Computed values

When Mo₃Ni₂O₈ [P6₃mc, hexagonal] is calculated with HSE06+D3 (remark: D3 may have made this false), the calculated smallest valence-to-conduction band separation at the same k-point is 2.84 eV.
When antimony pentoxide (Sb₂O₅) [C2/c, monoclinic] is calculated with r²SCAN+rVV10, the energy required to separate the solid into free neutral atoms is 4.33 eV per atom. Experiment gives it a cohesive energy of 4.2 eV per atom.
When NaCl-type sodium iodide is calculated with HSEsol, the static relative permittivity is 7. In the lab, it shows a static permittivity of 7.28 (298 K).
When cubic Laves phase Cu₂Mg is calculated with SCAN, the formation energy is -0.2 eV per atom. In the lab, Cu2Mg (Fd-3m) shows a formation enthalpy of -38.09 kJ/mol, or -0.1316 eV/atom (calorimetry).
When zinc-blende indium arsenide [F4̄3m, cubic] is calculated with rVV10, the a is 6.217 angstrom. Experimentally, it has a = 6.058 Å (zincblende, ambient conditions).
When ReB4 [P63/mmc] is calculated with rVV10, Reuss's bound, as under hydrostatic pressure, the bulk modulus B0 is 294 GPa.
We ran r²SCAN0 on terbium vanadate (TbVO₄) [I4₁/amd, tetragonal] (remark: 4f levels left out) and found that its calculated bandgap energy is 5.7 eV.
We ran r²SCANh on fluorite terbium dioxide [Fm3̄m, cubic] (4f electrons not frozen in the core) and found that its μ_spin(Tb) is 6.54 Bohr magnetons. Experiment gives it an ordered moment of 6.25 μB (for Tb).
When B6P [R-3m] is calculated with AM05, the formation energy is -0.3 eV per atom. In experiments on B6P (R-3m), the formation enthalpy is -129.7 kJ/mol (298 K, from white phosphorus; uncertainty up to 25 kcal/mol; assumed Debye temperature used, vapour equilibrium).
We ran rVV10 on Be2C [Fm-3m] and found that its volume per atom is 7 Å3/atom. Measurements on it find a volume of 6.77 Å³/atom (diffraction).
We ran r2SCAN on GaV4S8 [F-43m] and found that its volume per atom is 18 Å3/atom. As measured, it has a volume of 17.34 Å³/atom (diffraction).
When rhenium(VII) oxide (Re₂O₇) [P2₁2₁2₁, orthorhombic] is calculated with vdW-DF3-opt2, the volume per atom is 14 Å3/atom. When it is measured, the volume is 14.38 Å³/atom (diffraction).
When holmium phosphate (HoPO₄) [I4₁/amd, tetragonal] is calculated with r2SCAN (remark: the highest of several in any direction), the LO(Γ) frequency is 1189 cm^-1.
When YbTe [Fm-3m] is calculated with PBE0, the long-wavelength transverse optical (TO) phonon frequency is 103 cm^-1. When it is measured, the zone-centre TO phonon is 98 cm⁻¹ (IR).
When α-CsCl [Pm-3m] is calculated with PBE0, the θD is 150 K. In experiments on it, the Debye temperature is 174 K (CsCl type, calorimetric).
When Ga₂Na₂GeS₆ [Fdd2, orthorhombic] (structure relaxed at the r²SCAN level) is calculated with QSGW with the vertex, the calculated bandgap energy is 4.8 eV. Experimentally, it has a band gap of 3.1 eV (orthorhombic).